Simulation summary

With LDA, we obtain for GeLaNi (space group P$\bar{6}$m2) a theoretical energy gap of 0.00 eV.
With PBEsol, we obtain for LaPSeSr (space group R3m) ((0001) plane strained biaxially by +1.6%) (remark: doubtful) an ε$_{s}$ of 20.5.
With PBEsol, we obtain for In3Ga2AsSb4 (space group R3m) a density of states N(E) averaged over approximately E$_{F}$ ± 0.2 eV of 0.042 states/eV per atom.
Calculations on CdHg$_{3}$Rh$_{2}$ (space group Cmmm) (-3% uniaxial strain parallel to [010]) with vdW-DF-cx yield a density of states N(E) averaged over approximately E$_{F}$ ± 0.2 eV of 0.397 states/eV per atom.
Calculations on chalcostibite CuSbS2 (space group Pnma) with PBEsol (remark: without LO-TO splitting) yield a highest phonon wavenumber at q = 0 (without LO–TO splitting) of 342 cm-1. Experimentally, CuSbS2 (orthorhombic chalcostibite, Pnma) has a highest zone-centre phonon of 332 cm⁻¹ (film, Raman spectroscopy).
With r2SCAN, we obtain for BaPt4Mg (space group F-43m) a mean atomic volume of 19.4 Å³/atom.
With SevenNet-0 (machine-learned potential), we obtain for LaIrCo2 (space group C2/m) a ΔH$_{f}$ of -0.17 eV atom⁻¹.
Calculations on F$_{6}$NiPd (space group R$\bar{3}$) (shear strain of +0.75% between the [0001] and [11$\bar{2}$0] directions) with r2SCAN yield a maximum atom-resolved spin moment of 1.702 Bohr magnetons, a strain-induced change in total energy of 0.122 meV/atom and a stress in shear of 0.448 GPa.
Calculations on W3VC2N2 (space group R-3m) with PET-OMat-S (machine-learned potential) yield a G$_{H}$ of 120.1 GPa, a polycrystalline Young's modulus (Hill) of 319.1 GPa, a C11 of 484.6 GPa, a C12 of 217.7 GPa, a C13 of 252.7 GPa and a C33 of 387.2 GPa.
With PBEsol, we obtain for BiCl$_{6}$Li$_{2}$Rb (space group R$\bar{3}$) an average electronic part of the relative permittivity of 2.914, a zero-frequency electronic refractive index (directional average) of 1.707 and an optical birefringence (extraordinary minus ordinary) of -0.189.
With PET-OMat-S (machine-learned potential), we obtain for GeNiSn (space group F$\bar{4}$3m) a softest optical mode frequency at q = 0 (negative if unstable) of 142.7 cm-1.
With DD-RSH-CAM, we obtain for MgCdSSe (space group R3m) (-2.25% biaxial strain in the (0001) plane) a theoretical energy gap of 2.73 eV.
Calculations on BiIn$_{3}$S$_{2}$Te$_{4}$ (space group R3m) with r2SCAN+D3(BJ) (remark: doubtful: the gap is so narrow that the bands may be crossed or inverted) yield a theoretical minimum direct band gap of 0.462 eV.
Calculations on Mg$_{7}$S$_{2}$Se$_{3}$Te$_{2}$ (space group R3m) with r2SCAN (remark: without LO-TO splitting) yield a highest phonon wavenumber at q = 0 (without LO–TO splitting) of 390 cm-1.
With PBEsol, we obtain for Cd4ZnS3Se2 (space group R3m) a mean atomic volume of 24.9 Å³/atom.
Calculations on Pb2Fe2OS2F2 (space group I4/mmm) (-1% biaxial strain in the (001) plane) with r2SCAN yield a cell length a of 3.953 Å, a c-axis lattice parameter of 18.81 Å, a density ρ of 7.278 g cm⁻³, a nearest-neighbor distance averaged over all atoms of 2.355 Å, a shortest bond length from O to its first coordination sphere of 1.976 Å and a d$_{max}$ from O to its first coordination shell of 1.976 Å.
With r2SCAN+D3(BJ), we obtain for BiInO$_{2}$S (space group P4mm) a ΔH$_{f}$ of -1.33 eV atom⁻¹.
Calculations on Cu$_{4}$MgZr (space group F$\bar{4}$3m) with r2SCAN+SOC yield a density of states N(E) averaged over approximately E$_{F}$ ± 0.2 eV of 0.404 states/eV per atom.
With PBEsol, we obtain for CGaW$_{2}$ (space group R3m) a C13 of 219.8 GPa, a C33 of 366.1 GPa, a C44 of 140.2 GPa, a ν$_{H}$ of 0.314, a longitudinal wave speed c$_{L}$ in a polycrystal of 4.856 km/s and an aggregate shear-wave velocity V$_{S}$ of 2.530 km/s.
Calculations on AlFe$_{4}$Si$_{2}$V (space group R$\bar{3}$m) ((10$\bar{1}$0) plane strained biaxially by -1.5%) with HISS (remark: without LO-TO splitting) yield a highest phonon wavenumber at q = 0 (without LO–TO splitting) of 446 cm-1.
Calculations on AuCl$_{2}$K (space group P6$_{3}$/mmc) with AM05 yield a mean atomic volume of 39.9 Å³/atom.
Calculations on Cs1 F4 K1 Rb2 (space group Imm2, #44) with r2SCAN yield a ΔH$_{f}$ of -2.78 eV atom⁻¹.
With r2SCAN, we obtain for Ba$_{3}$O$_{8}$Sb$_{2}$ (space group R$\bar{3}$m) (remark: without LO-TO splitting) a highest phonon wavenumber at q = 0 (without LO–TO splitting) of 773 cm-1.
With HSE12, we obtain for Pt2AuCu5 (space group I4/mmm) a mean atomic volume of 13.6 Å³/atom.